Relaxed structures from a DFT study of K on Nb's site in LiNbO3 (R3c)

They can include metastable forms and reference structures, such as a clean host or a free molecule. Learned potentials proposed many of the starting structures, and made any amorphous part.

A periodic cell (KLi38Nb37O114, charge +3, atomic moments summing to 0.9 μB), relaxed in r2SCAN:
190
Lattice="7.7065 10.3818 4.6279 12.8441 -1.4831 -4.6279 -5.1376 11.8649 -4.6279" pbc="T T T"
Li 7.661 10.303 -9.022
O 8.456 8.895 -7.699
O 6.089 10.538 -7.696
O 8.777 12.039 -7.419
Li 10.307 8.829 -7.133
Li 5.239 8.94 -7.013
Nb 10.431 15.021 -6.395
Nb 10.269 5.93 -6.254
Nb 2.592 10.365 -6.213
O 9.482 12.078 -6.155
K 7.723 10.362 -5.707
O 6.771 12.74 -5.476
O 9.349 13.363 -5.494
O 6.753 14.235 -5.473
O 6.826 5.728 -5.379
O 9.576 7.55 -5.39
O 6.33 8.495 -5.411
O 1.556 9.007 -5.352
O 11.698 9.078 -5.361
O 12.186 11.925 -5.356
O 4.087 13.443 -5.367
O 11.961 14.66 -5.361
O 11.845 17.905 -5.374
O 12.197 3.011 -5.349
O 9.304 4.557 -5.325
O 11.922 5.77 -5.318
O 4.406 7.401 -5.271
O -0.919 10.19 -5.342
O 4.234 10.212 -5.303
O 1.882 11.907 -5.347
O 9.591 16.326 -5.342
Li 10.309 2.883 -4.773
Li 0.051 11.791 -4.655
Li 2.508 7.404 -4.582
Li 7.704 7.353 -4.629
Li 12.912 7.376 -4.638
Li 5.014 11.895 -4.596
Li 12.905 16.35 -4.62
Li 7.803 16.425 -4.498
Li 10.506 11.897 -4.406
Nb 7.663 4.503 -4.029
Nb -2.326 13.419 -4.043
Nb 10.249 -0.065 -3.925
Nb 12.842 4.465 -3.917
Nb 10.36 8.697 -3.856
Nb 0.012 8.873 -3.924
Nb 2.553 13.336 -3.91
Nb 12.884 13.35 -3.92
Nb 10.318 17.802 -3.89
Nb 15.449 17.82 -3.887
Nb 5.101 8.895 -3.836
Nb 7.69 13.344 -3.74
O 10.853 1.616 -3.173
O 8.555 8.722 -3.168
O 8.695 11.865 -3.175
O 5.802 1.528 -3.071
O 8.554 3.035 -3.05
O 3.566 3.077 -3.071
O 13.882 3.117 -3.057
O 6.01 4.298 -3.068
O 8.389 5.976 -3.072
O -1.677 8.672 -3.053
O 13.696 8.68 -3.053
O 10.889 10.383 -3.128
O 16.065 10.423 -3.071
O 5.9 10.482 -3.146
O 13.831 11.959 -3.06
O 11.172 13.128 -3.065
O 16.309 13.16 -3.05
O 3.249 14.869 -3.055
O 8.463 14.929 -3.117
O -1.765 14.962 -3.111
O 6.178 16.393 -3.074
O 3.482 17.57 -3.068
O 13.703 17.56 -3.09
O 8.548 -0.217 -3.042
O 11.207 4.233 -2.967
O 3.239 5.971 -3.042
O 13.547 5.994 -3.027
O 11.257 7.392 -2.963
O 0.973 7.505 -3.042
O 3.387 8.711 -3.038
O 0.648 10.42 -3.023
O -1.6 11.983 -3.04
O 3.589 11.99 -3.038
O 0.867 13.147 -3.039
O 13.554 14.865 -3.031
O 0.994 16.428 -3.047
O 11.276 16.397 -3.042
O 16.415 16.397 -3.019
O 8.628 17.626 -3.042
O 11.005 19.31 -3
O 6.076 7.539 -2.918
O 6.053 13.24 -2.897
Li 12.693 1.647 -2.582
Li 15.418 14.804 -2.367
Li 7.602 1.365 -2.318
Li 0.017 5.889 -2.303
Li 5.095 5.95 -2.326
Li 15.445 6.015 -2.323
Li 2.533 10.373 -2.294
Li 12.835 10.356 -2.317
Li 0.064 14.828 -2.27
Li 10.326 14.805 -2.306
Li 5.118 14.876 -2.274
Li 7.696 19.281 -2.288
Li 10.278 5.835 -2.21
Li 7.717 10.35 -2.248
Nb 10.019 2.924 -1.8
Nb 5.197 3.037 -1.691
Nb 12.83 16.325 -1.652
Nb -0.002 2.931 -1.599
Nb 2.57 7.406 -1.601
Nb 7.729 7.429 -1.635
Nb 12.908 7.39 -1.551
Nb 18.002 7.413 -1.597
Nb 5.116 11.842 -1.562
Nb 10.282 11.825 -1.604
Nb 15.394 11.836 -1.607
Nb -0.011 11.87 -1.618
Nb 2.589 16.314 -1.594
Nb 7.704 16.32 -1.592
Nb 5.104 20.799 -1.561
O 4.2 1.58 -0.778
O 9.656 4.454 -0.754
O 9.398 7.198 -0.753
O 17.281 8.956 -0.755
O 11.938 11.643 -0.757
O 17.077 11.663 -0.807
O 9.566 13.363 -0.776
O 11.853 14.938 -0.776
O 1.902 17.836 -0.765
O 1.693 2.757 -0.712
O 6.803 2.783 -0.734
O 4.463 4.505 -0.749
O 6.764 6.027 -0.727
O 11.9 6.028 -0.697
O 1.557 6.056 -0.733
O 4.249 7.223 -0.734
O 14.573 7.233 -0.7
O 1.871 8.943 -0.732
O 7.052 8.938 -0.73
O 12.148 8.926 -0.731
O 4.136 10.459 -0.739
O 9.276 10.465 -0.749
O 14.398 10.475 -0.729
O 19.597 10.493 -0.685
O 1.644 11.647 -0.736
O 6.818 11.65 -0.736
O 4.448 13.36 -0.682
O 14.714 13.398 -0.747
O 1.577 14.938 -0.736
O 6.736 14.947 -0.718
O 4.274 16.106 -0.731
O 9.391 16.121 -0.744
O 7.01 17.84 -0.733
O 4.133 19.38 -0.745
O 1.664 20.579 -0.699
O 1.863 0.056 -0.611
Li 2.555 4.467 -0.109
Li 12.815 13.315 -0.066
Li 7.772 4.421 0.048
Li 5.131 8.893 0.026
Li 15.417 8.918 0.031
Li 2.558 13.321 0.024
Li 7.705 13.336 0.049
Li 5.128 17.794 -0.004
Li 10.27 8.875 0.051
Nb 5.268 5.948 0.64
Nb 10.31 5.928 0.719
Nb 12.84 10.337 0.722
Nb 2.549 10.354 0.714
Nb 7.709 10.371 0.728
Nb 5.14 14.822 0.728
Nb 10.275 14.83 0.683
O 3.497 5.837 1.556
O 5.852 7.471 1.577
O 10.946 7.452 1.607
O 3.571 9.018 1.575
O 8.703 9.012 1.6
O 13.823 8.991 1.597
O 6.028 10.195 1.584
O 11.153 10.191 1.604
O 8.408 11.913 1.58
O 6.146 13.454 1.598
O 8.619 14.625 1.575
O 5.825 16.352 1.635
Li 10.287 11.886 2.225
Li 5.099 11.866 2.31
Li 7.751 7.385 2.355

A periodic cell (KLi16Nb15O48), relaxed in r2SCAN with forces of up to 0.35 eV/Å left:
80
Lattice="-5.1376 -8.8986 0 -10.2753 0 0 -5.1376 -2.9662 -9.2559" pbc="T T T"
Li -5.121 -2.933 -9.061
Nb -17.946 -10.37 -8.629
Nb -12.89 -10.404 -8.573
Nb -10.281 -5.896 -8.596
Nb -15.38 -5.845 -8.505
O -9.359 -10.46 -7.955
O -6.991 -3.019 -7.939
O -9.254 -7.276 -7.773
O -14.61 -10.554 -7.71
O -17.301 -8.852 -7.659
O -14.427 -7.33 -7.657
O -11.963 -6.188 -7.728
O -14.647 -4.428 -7.673
O -11.879 -2.885 -7.714
O -6.829 -6.121 -7.631
O -9.628 -4.42 -7.639
O -12.096 -9.019 -7.479
Li -10.164 -8.857 -7.358
Li -15.466 -8.921 -6.978
Li -12.848 -4.452 -6.991
Li -7.678 -4.454 -6.902
Nb -12.944 -7.394 -6.301
Nb -7.725 -7.369 -6.322
Nb -10.315 -2.921 -6.299
K -5.577 -2.446 -6.134
O -8.901 -8.85 -5.513
O -16.089 -10.279 -5.389
O -13.539 -5.852 -5.384
O -11.469 -4.208 -5.384
O -8.69 -3.167 -5.363
O -13.837 -8.775 -5.337
O -16.402 -7.634 -5.318
O -11.205 -7.442 -5.341
O -8.578 -6.007 -5.343
O -6.372 -4.605 -5.334
O -3.494 -2.793 -4.871
Li -7.601 -10.1 -4.778
Li -5.138 -5.878 -4.657
Li -10.345 -5.668 -4.652
Li -7.982 -1.554 -4.48
Nb -10.262 -8.537 -4.067
Nb -7.623 -4.56 -3.992
O -4.528 -2.316 -3.955
Nb -15.412 -8.879 -3.929
Nb -12.816 -4.474 -3.835
O -11.841 -9.241 -3.277
O -11.836 -5.884 -3.071
O -9.479 -4.69 -3.079
O -4.269 -4.725 -3.078
O -7.067 -2.959 -3.075
O -9.29 -1.378 -3.066
O -4.036 -1.231 -3.123
O -6.804 -9.131 -3.048
O -14.704 -7.385 -3.043
O -9.477 -7.342 -2.979
O -6.749 -5.893 -2.954
O -12.123 -3.01 -2.843
Li -12.802 -7.426 -2.281
Li -5.235 -3.167 -2.255
Li -10.207 -3.009 -2.34
Li -7.658 -7.453 -2.225
Nb -7.693 -1.53 -1.672
Nb -5.133 -5.987 -1.607
Nb -10.237 -5.805 -1.59
Nb -2.467 -1.486 -1.544
O -13.442 -8.84 -0.873
O -8.469 -8.833 -0.887
O -11.246 -7.278 -0.832
O -13.684 -6.068 -0.821
O -5.807 -4.417 -0.751
O -3.567 -2.821 -0.754
O -6.004 -1.687 -0.786
O -6.141 -7.325 -0.718
O -8.58 -6.054 -0.697
O -10.979 -4.357 -0.687
O -8.686 -2.849 -0.735
O -11.092 -1.612 -0.668
Li -10.308 -8.858 -0.13
Li -7.676 -4.412 -0.102
Li -2.583 -4.439 -0.046

A periodic cell (KLi16Nb15O48, charge +2), relaxed in r2SCAN with forces of up to 0.23 eV/Å left:
80
Lattice="-5.1376 -8.8986 0 -10.2753 0 0 -5.1376 -2.9662 -9.2559" pbc="T T T"
Li -5.199 -2.935 -9.061
Nb -18.053 -10.495 -8.615
Nb -12.882 -10.382 -8.582
Nb -15.32 -5.893 -8.583
Nb -10.286 -5.915 -8.562
O -6.96 -3.002 -7.975
O -9.397 -10.474 -7.801
O -6.798 -6.196 -7.769
O -14.59 -10.597 -7.701
O -17.213 -8.925 -7.695
O -14.404 -7.362 -7.677
O -9.257 -7.258 -7.677
O -11.967 -6.161 -7.701
O -14.615 -4.482 -7.713
O -11.903 -2.876 -7.661
O -9.646 -4.409 -7.62
O -12.135 -8.959 -7.529
Li -10.229 -8.855 -7.266
Li -7.757 -4.539 -7.216
Li -15.346 -8.982 -6.96
Li -12.822 -4.477 -6.976
Nb -7.554 -7.572 -6.502
Nb -12.957 -7.368 -6.294
Nb -10.277 -2.926 -6.256
K -5.565 -2.968 -6.084
O -6.854 -5.012 -5.49
O -16.051 -10.273 -5.374
O -8.788 -8.731 -5.446
O -16.324 -7.66 -5.357
O -11.174 -7.473 -5.366
O -13.575 -5.82 -5.394
O -8.124 -5.799 -5.441
O -11.454 -4.208 -5.355
O -13.812 -8.756 -5.317
O -8.663 -3.128 -5.286
O -3.435 -2.674 -4.887
Li -17.807 -10.042 -4.721
Li -5.192 -6.012 -4.578
Li -10.446 -5.715 -4.594
Li -7.926 -1.474 -4.499
Nb -10.258 -8.55 -4.062
O -4.531 -2.166 -4.083
Nb -15.385 -8.887 -3.906
Nb -12.841 -4.436 -3.846
Nb -7.792 -4.431 -3.76
O -11.855 -9.166 -3.214
O -6.798 -9.128 -3.063
O -14.741 -7.33 -3.052
O -9.499 -7.232 -3.082
O -11.868 -5.85 -3.061
O -4.326 -4.656 -3.126
O -9.527 -4.628 -3.087
O -6.965 -2.883 -3.098
O -9.253 -1.369 -3.055
O -4.102 -1.23 -3.041
O -6.797 -5.792 -2.938
O -12.162 -3 -2.821
Li -12.84 -7.41 -2.332
Li -7.666 -7.433 -2.265
Li -10.273 -2.965 -2.291
Li -5.147 -3.06 -2.234
Nb -5.119 -5.941 -1.597
Nb -7.667 -1.484 -1.649
Nb -10.312 -5.914 -1.545
Nb -2.466 -1.46 -1.534
O -8.476 -8.798 -0.912
O -13.525 -8.832 -0.82
O -11.274 -7.343 -0.806
O -13.704 -6.069 -0.769
O -8.643 -2.884 -0.799
O -6.142 -7.274 -0.733
O -8.617 -6.065 -0.722
O -10.973 -4.382 -0.745
O -5.79 -4.369 -0.739
O -3.566 -2.781 -0.707
O -6.025 -1.65 -0.738
O -11.072 -1.623 -0.703
Li -12.834 -4.386 -0.165
Li -10.276 -8.871 -0.04
Li -7.658 -4.458 -0.044

A periodic cell (KLi16Nb15O48, charge +4), relaxed in r2SCAN with forces of up to 0.23 eV/Å left:
80
Lattice="-5.1376 -8.8986 0 -10.2753 0 0 -5.1376 -2.9662 -9.2559" pbc="T T T"
Li -12.824 -7.281 -9.186
Li -15.43 -3.08 -9.208
Nb -17.62 -10.427 -8.939
Nb -12.833 -10.131 -8.666
Nb -15.379 -5.899 -8.571
Nb -10.295 -5.892 -8.51
O -6.836 -6.206 -7.769
O -14.72 -4.391 -7.808
O -11.808 -2.802 -7.754
O -14.467 -10.484 -7.671
O -17.245 -8.945 -7.727
O -12.214 -8.677 -7.71
O -14.397 -7.263 -7.657
O -9.287 -7.248 -7.644
O -11.968 -6.019 -7.63
O -9.575 -4.351 -7.629
O -6.524 -2.465 -7.452
Li -7.633 -4.454 -7.19
Li -12.884 -4.329 -7.227
Li -15.305 -8.823 -6.887
Li -10.423 -8.584 -6.906
O -10.651 -10.551 -6.778
Nb -7.609 -7.634 -6.451
Nb -10.138 -2.793 -6.341
Nb -12.915 -7.281 -6.182
O -8.757 -8.839 -5.5
O -6.918 -5.06 -5.475
K -4.989 -3.586 -5.497
O -16.058 -10.284 -5.368
O -11.154 -10.259 -5.445
O -16.329 -7.675 -5.376
O -11.194 -7.523 -5.368
O -8.16 -5.87 -5.386
O -11.473 -4.128 -5.396
O -12.782 -3.422 -5.44
O -13.845 -8.708 -5.325
O -8.664 -3.141 -5.265
O -13.649 -5.853 -5.204
Li -12.92 -10.314 -4.662
Li -17.879 -10.367 -4.626
Li -10.309 -6.008 -4.591
Li -5.268 -6.16 -4.489
Nb -10.218 -8.892 -3.993
Nb -15.418 -8.907 -3.908
Nb -7.755 -4.396 -3.76
Nb -12.852 -4.526 -3.7
O -9.518 -7.354 -3.151
O -11.899 -9.144 -3.1
O -6.833 -9.118 -3.065
O -9.538 -4.604 -3.126
O -6.926 -2.896 -3.056
O -4.098 -1.396 -3.137
O -9.242 -1.348 -3.052
O -14.809 -7.324 -3.026
O -11.823 -5.959 -3.027
O -4.313 -4.564 -2.99
O -6.756 -5.762 -2.914
O -12.143 -2.998 -2.895
Li -12.9 -7.528 -2.789
Li -7.674 -7.448 -2.453
Li -10.288 -2.862 -2.295
Li -5.103 -2.896 -2.2
Nb -10.205 -5.842 -1.72
Nb -7.694 -1.479 -1.634
Nb -2.574 -1.455 -1.601
Nb -5.13 -5.91 -1.532
O -11.023 -7.452 -0.825
O -8.529 -6.021 -0.802
O -8.697 -2.873 -0.83
O -11.171 -1.696 -0.755
O -13.543 -8.821 -0.693
O -13.716 -6.109 -0.651
O -10.979 -4.506 -0.74
O -5.812 -4.385 -0.655
O -3.622 -2.774 -0.717
O -6.05 -1.649 -0.711
O -8.276 -8.825 -0.614
O -6.058 -7.303 -0.632
Li -2.59 -4.333 -0.064
Li -4.96 -0.136 -0.027

A periodic cell (KLi16Nb15O48, charge +4), relaxed in HSE06 with forces of up to 0.21 eV/Å left:
80
Lattice="-5.1376 -8.8986 0 -10.2753 0 0 -5.1376 -2.9662 -9.2559" pbc="T T T"
Li -10.191 -3.061 -9.184
Li -5.246 -3.007 -9.084
Nb -17.797 -10.463 -8.675
Nb -15.31 -5.839 -8.709
Nb -12.872 -10.435 -8.525
Nb -10.245 -5.969 -8.484
O -6.775 -6.156 -7.806
O -14.651 -4.503 -7.776
O -6.772 -2.826 -7.772
O -17.205 -8.855 -7.687
O -12.32 -8.815 -7.717
O -14.521 -7.308 -7.651
O -14.524 -10.673 -7.622
O -9.227 -7.235 -7.569
O -11.874 -6.223 -7.597
O -9.645 -4.432 -7.607
O -11.886 -2.82 -7.605
O -9.152 -10.204 -7.354
Li -7.691 -4.4 -7.206
Li -10.438 -8.76 -7.138
Li -12.751 -4.547 -7.071
Li -15.373 -9.066 -6.893
Nb -7.404 -7.42 -6.566
Nb -13.107 -7.412 -6.409
Nb -10.237 -2.986 -6.174
O -8.613 -10.202 -6.06
K -5.254 -3.118 -5.759
O -8.665 -8.904 -5.476
O -11.248 -9.473 -5.385
O -11.285 -8.017 -5.405
O -13.483 -5.836 -5.417
O -6.948 -5.091 -5.443
O -15.991 -10.361 -5.293
O -13.903 -8.693 -5.325
O -16.338 -7.693 -5.345
O -8.167 -5.883 -5.324
O -11.394 -4.263 -5.327
O -8.665 -3.182 -5.229
Li -12.994 -10.299 -4.61
Li -15.437 -6.078 -4.511
Li -10.184 -5.837 -4.549
Li -12.596 -1.47 -4.429
Nb -15.404 -8.915 -3.868
Nb -12.762 -4.649 -3.85
Nb -10.276 -8.903 -3.729
Nb -7.757 -4.394 -3.72
O -9.564 -7.303 -3.159
O -4.247 -4.657 -3.203
O -12.276 -2.998 -3.095
O -6.965 -2.85 -3.069
O -4.135 -1.418 -3.089
O -6.786 -9.16 -3.04
O -14.816 -7.347 -3.029
O -11.853 -5.95 -2.999
O -9.463 -4.655 -3.03
O -9.207 -1.284 -2.996
O -6.764 -5.7 -2.87
O -11.858 -9.043 -2.8
Li -10.342 -2.941 -2.435
Li -12.944 -7.448 -2.331
Li -7.677 -7.432 -2.325
Li -5.08 -3.06 -2.245
Nb -5.131 -5.978 -1.552
Nb -10.217 -5.931 -1.583
Nb -2.595 -1.508 -1.608
Nb -7.673 -1.474 -1.54
O -8.371 -8.882 -0.775
O -8.615 -6.165 -0.759
O -10.938 -4.475 -0.778
O -8.658 -2.911 -0.783
O -11.185 -1.744 -0.779
O -11.207 -7.331 -0.652
O -6.101 -7.244 -0.655
O -13.733 -6.195 -0.718
O -5.684 -4.412 -0.686
O -3.573 -2.798 -0.701
O -13.521 -8.883 -0.592
O -6.095 -1.72 -0.63
Li -12.829 -4.452 -0.209
Li -7.586 -4.568 -0.087

A periodic cell (KLi16Nb15O48, charge +3, net moment 1 μB), relaxed in HSE06 with forces of up to 0.20 eV/Å left:
80
Lattice="-5.1376 -8.8986 0 -10.2753 0 0 -5.1376 -2.9662 -9.2559" pbc="T T T"
Li -10.237 -3.057 -9.224
Li -5.2 -2.986 -9.038
Nb -15.329 -5.835 -8.703
Nb -17.74 -10.295 -8.598
Nb -12.88 -10.432 -8.516
Nb -10.242 -5.965 -8.511
O -6.786 -6.128 -7.807
O -14.646 -4.502 -7.776
O -17.223 -8.781 -7.672
O -12.312 -8.806 -7.725
O -9.201 -7.225 -7.65
O -6.77 -2.804 -7.745
O -14.532 -10.639 -7.624
O -14.53 -7.301 -7.644
O -11.871 -6.224 -7.602
O -9.658 -4.419 -7.644
O -11.879 -2.792 -7.622
O -9.179 -10.185 -7.358
Li -10.418 -8.715 -7.135
Li -12.749 -4.526 -7.12
Li -7.699 -4.315 -7.052
Li -15.432 -9.013 -6.86
Nb -13.106 -7.418 -6.417
Nb -7.457 -7.189 -6.396
Nb -10.272 -2.991 -6.211
O -8.561 -10.138 -6.089
K -5.182 -3.072 -5.749
O -8.666 -8.857 -5.5
O -6.723 -5.07 -5.464
O -11.246 -9.475 -5.403
O -11.282 -8.019 -5.405
O -13.479 -5.856 -5.408
O -15.981 -10.371 -5.284
O -13.892 -8.71 -5.331
O -16.328 -7.709 -5.332
O -11.443 -4.245 -5.348
O -8.679 -3.252 -5.315
O -8.523 -6.118 -5.246
Li -12.997 -10.377 -4.62
Li -15.434 -6.06 -4.537
Li -10.261 -5.859 -4.527
Li -12.585 -1.47 -4.424
Nb -15.384 -8.922 -3.87
Nb -12.769 -4.648 -3.847
Nb -7.721 -4.499 -3.832
Nb -10.279 -8.923 -3.731
O -4.243 -4.665 -3.195
O -6.971 -2.948 -3.178
O -9.587 -7.361 -3.075
O -9.438 -4.696 -3.056
O -12.259 -3 -3.098
O -4.118 -1.435 -3.117
O -6.771 -9.163 -3.042
O -14.781 -7.369 -3.024
O -11.842 -5.952 -3.015
O -9.197 -1.316 -3.008
O -6.751 -5.776 -2.871
O -11.864 -9.08 -2.82
Li -10.295 -2.979 -2.444
Li -12.902 -7.459 -2.256
Li -7.685 -7.458 -2.306
Li -5.128 -3.066 -2.262
Nb -5.139 -5.998 -1.558
Nb -10.196 -5.907 -1.593
Nb -2.585 -1.516 -1.605
Nb -7.706 -1.448 -1.522
O -8.365 -8.889 -0.772
O -8.603 -6.159 -0.751
O -10.942 -4.456 -0.788
O -8.671 -2.918 -0.78
O -11.18 -1.725 -0.776
O -11.213 -7.3 -0.679
O -13.732 -6.21 -0.704
O -5.692 -4.431 -0.704
O -3.567 -2.806 -0.726
O -6.083 -1.752 -0.682
O -13.489 -8.904 -0.586
O -6.089 -7.262 -0.642
Li -7.59 -4.554 -0.117
Li -12.835 -4.438 -0.066

A periodic cell (KLi16Nb15O48, charge +2), relaxed in HSE06 with forces of up to 0.17 eV/Å left:
80
Lattice="-5.1376 -8.8986 0 -10.2753 0 0 -5.1376 -2.9662 -9.2559" pbc="T T T"
Li -5.14 -2.969 -8.956
Nb -18.015 -10.441 -8.603
Nb -12.773 -10.373 -8.602
Nb -15.448 -5.878 -8.604
Nb -10.271 -5.929 -8.446
O -14.685 -4.52 -7.751
O -6.844 -2.818 -7.753
O -14.514 -10.52 -7.673
O -9.293 -10.456 -7.747
O -17.262 -8.863 -7.674
O -12.249 -8.813 -7.735
O -14.462 -7.312 -7.668
O -6.79 -6.204 -7.732
O -11.782 -2.777 -7.732
O -11.897 -6.152 -7.554
O -9.279 -7.23 -7.547
O -9.648 -4.421 -7.546
Li -7.653 -4.474 -7.152
Li -10.32 -8.922 -7.142
Li -12.84 -4.398 -7.149
Li -15.412 -8.9 -6.971
Nb -7.601 -7.63 -6.363
Nb -13.084 -7.398 -6.357
Nb -10.14 -2.763 -6.356
K -5.134 -2.965 -5.819
O -11.177 -9.443 -5.422
O -11.268 -7.988 -5.388
O -7.998 -5.759 -5.391
O -6.784 -4.954 -5.429
O -11.56 -4.054 -5.396
O -12.863 -3.4 -5.423
O -16.04 -10.301 -5.343
O -13.89 -8.741 -5.344
O -8.647 -8.687 -5.276
O -16.318 -7.663 -5.335
O -13.482 -5.966 -5.278
O -8.7 -3.136 -5.274
Li -12.925 -10.254 -4.565
Li -5.21 -6.064 -4.566
Li -12.691 -1.473 -4.565
Li -10.275 -5.933 -4.376
Nb -15.41 -8.896 -3.88
Nb -10.184 -8.886 -3.746
Nb -12.874 -4.529 -3.744
Nb -7.76 -4.376 -3.749
O -9.552 -7.276 -3.095
O -11.799 -5.884 -3.096
O -9.467 -4.635 -3.096
O -4.34 -4.615 -3.106
O -6.963 -2.83 -3.101
O -4.106 -1.455 -3.108
O -6.781 -9.178 -3.03
O -14.825 -7.34 -3.026
O -9.218 -1.286 -3.025
O -11.802 -9.073 -2.871
O -6.788 -5.686 -2.875
O -12.227 -3.042 -2.87
Li -12.831 -7.437 -2.321
Li -7.69 -7.39 -2.327
Li -10.297 -2.964 -2.323
Li -5.134 -2.969 -2.178
Nb -10.276 -5.932 -1.558
Nb -5.13 -5.923 -1.558
Nb -7.703 -1.492 -1.561
Nb -2.578 -1.477 -1.557
O -8.423 -8.845 -0.785
O -11.259 -7.268 -0.766
O -13.724 -6.086 -0.785
O -8.625 -6.118 -0.766
O -10.936 -4.41 -0.768
O -8.684 -2.869 -0.788
O -13.494 -8.868 -0.704
O -6.124 -7.255 -0.709
O -11.211 -1.673 -0.7
O -5.729 -4.412 -0.646
O -3.593 -2.759 -0.649
O -6.096 -1.731 -0.638
Li -10.336 -8.883 -0.055
Li -7.683 -4.505 -0.059
Li -12.802 -4.406 -0.063

A periodic cell (KLi16Nb15O48, charge +1, net moment 1 μB), relaxed in HSE06 with forces of up to 0.13 eV/Å left:
80
Lattice="-5.1376 -8.8986 0 -10.2753 0 0 -5.1376 -2.9662 -9.2559" pbc="T T T"
Li -12.828 -7.433 -9.224
Li -5.146 -3.021 -8.983
Nb -18.018 -10.442 -8.619
Nb -12.743 -10.359 -8.59
Nb -15.372 -5.963 -8.59
Nb -10.263 -5.932 -8.485
O -6.775 -6.213 -7.76
O -14.668 -4.513 -7.833
O -11.772 -2.784 -7.761
O -6.838 -2.834 -7.771
O -14.493 -10.508 -7.672
O -9.276 -10.46 -7.736
O -17.231 -8.877 -7.701
O -12.202 -8.832 -7.678
O -14.373 -7.281 -7.664
O -9.269 -7.231 -7.596
O -11.907 -6.131 -7.625
O -9.643 -4.418 -7.584
Li -7.645 -4.494 -7.198
Li -12.839 -4.416 -7.185
Li -10.294 -8.964 -6.969
Li -15.326 -8.844 -6.973
Nb -7.583 -7.628 -6.411
Nb -10.149 -2.761 -6.385
Nb -12.889 -7.392 -6.226
K -5.086 -3.124 -5.86
O -12.851 -3.387 -5.458
O -16.035 -10.297 -5.36
O -11.15 -9.836 -5.386
O -16.308 -7.668 -5.364
O -8.001 -5.774 -5.416
O -6.792 -4.966 -5.448
O -11.559 -4.055 -5.414
O -13.854 -8.717 -5.332
O -8.662 -8.668 -5.343
O -11.224 -7.597 -5.301
O -13.536 -5.921 -5.293
O -8.721 -3.16 -5.292
Li -17.867 -10.338 -4.589
Li -12.909 -10.309 -4.617
Li -15.477 -6.08 -4.597
Li -10.366 -6.029 -4.427
Nb -15.41 -8.896 -3.905
Nb -10.276 -8.864 -3.854
Nb -12.898 -4.521 -3.769
Nb -7.784 -4.396 -3.767
O -4.15 -1.391 -3.167
O -6.79 -9.161 -3.058
O -9.58 -7.289 -3.093
O -11.849 -5.853 -3.066
O -9.49 -4.652 -3.121
O -4.362 -4.602 -3.115
O -6.994 -2.853 -3.113
O -14.834 -7.338 -3.04
O -9.245 -1.295 -3.044
O -11.862 -9.058 -2.902
O -6.807 -5.707 -2.894
O -12.253 -3.022 -2.908
Li -7.721 -7.422 -2.36
Li -12.85 -7.424 -2.321
Li -10.324 -2.977 -2.305
Li -5.138 -2.927 -2.225
Nb -10.255 -5.953 -1.582
Nb -5.147 -5.914 -1.572
Nb -7.71 -1.484 -1.594
Nb -2.572 -1.462 -1.583
O -8.41 -8.834 -0.79
O -11.26 -7.271 -0.785
O -13.74 -6.086 -0.794
O -10.918 -4.416 -0.791
O -8.691 -2.869 -0.826
O -13.506 -8.864 -0.721
O -6.119 -7.255 -0.715
O -8.621 -6.111 -0.747
O -5.753 -4.41 -0.671
O -3.619 -2.758 -0.699
O -11.241 -1.693 -0.726
O -6.101 -1.717 -0.683
Li -10.324 -8.888 -0.102
Li -12.792 -4.378 -0.116

A periodic cell (KLi16Nb15O48), relaxed in HSE06 with forces of up to 0.12 eV/Å left:
80
Lattice="-5.1376 -8.8986 0 -10.2753 0 0 -5.1376 -2.9662 -9.2559" pbc="T T T"
Li -12.84 -7.417 -9.205
Li -5.155 -3.051 -9.002
Nb -18.027 -10.444 -8.617
Nb -12.729 -10.341 -8.575
Nb -15.366 -5.994 -8.626
Nb -10.262 -5.935 -8.492
O -14.665 -4.525 -7.887
O -6.783 -6.222 -7.783
O -11.768 -2.782 -7.765
O -6.838 -2.839 -7.777
O -14.485 -10.501 -7.664
O -9.277 -10.465 -7.723
O -17.23 -8.883 -7.703
O -14.369 -7.278 -7.686
O -11.926 -6.115 -7.659
O -12.187 -8.835 -7.632
O -9.278 -7.231 -7.6
O -9.644 -4.418 -7.586
Li -7.639 -4.505 -7.225
Li -12.856 -4.412 -7.194
Li -15.295 -8.824 -6.965
Li -10.324 -9.026 -6.883
Nb -7.579 -7.62 -6.425
Nb -10.146 -2.759 -6.386
Nb -12.84 -7.341 -6.192
K -5.072 -3.211 -5.884
O -6.804 -4.969 -5.459
O -12.844 -3.363 -5.471
O -16.026 -10.289 -5.365
O -8.661 -8.645 -5.352
O -16.306 -7.663 -5.378
O -8.013 -5.777 -5.427
O -11.558 -4.043 -5.418
O -11.049 -9.959 -5.284
O -13.83 -8.689 -5.324
O -11.232 -7.413 -5.304
O -13.592 -5.867 -5.308
O -8.718 -3.154 -5.297
Li -12.835 -10.296 -4.656
Li -17.875 -10.321 -4.568
Li -15.486 -6.081 -4.606
Li -10.353 -6.016 -4.396
Nb -10.344 -8.955 -3.968
Nb -15.393 -8.892 -3.913
Nb -12.917 -4.513 -3.78
Nb -7.787 -4.394 -3.772
O -6.775 -9.14 -3.062
O -9.624 -7.267 -3.086
O -9.489 -4.636 -3.134
O -4.376 -4.586 -3.102
O -6.997 -2.87 -3.091
O -4.116 -1.353 -3.108
O -14.828 -7.329 -3.04
O -11.886 -5.829 -3.047
O -9.259 -1.301 -3.049
O -11.912 -9.062 -2.91
O -6.812 -5.717 -2.904
O -12.267 -3.013 -2.924
Li -7.771 -7.433 -2.408
Li -12.848 -7.425 -2.319
Li -10.347 -2.99 -2.296
Li -5.13 -2.897 -2.238
Nb -10.227 -6.018 -1.616
Nb -5.154 -5.911 -1.577
Nb -7.706 -1.467 -1.606
Nb -2.599 -1.44 -1.598
O -8.687 -2.868 -0.851
O -8.405 -8.824 -0.766
O -11.272 -7.279 -0.776
O -13.751 -6.083 -0.787
O -10.893 -4.431 -0.826
O -11.251 -1.702 -0.756
O -13.521 -8.859 -0.716
O -6.11 -7.25 -0.703
O -8.608 -6.119 -0.73
O -5.765 -4.411 -0.669
O -3.626 -2.757 -0.696
O -6.1 -1.706 -0.69
Li -12.764 -4.375 -0.16
Li -10.324 -8.888 -0.114
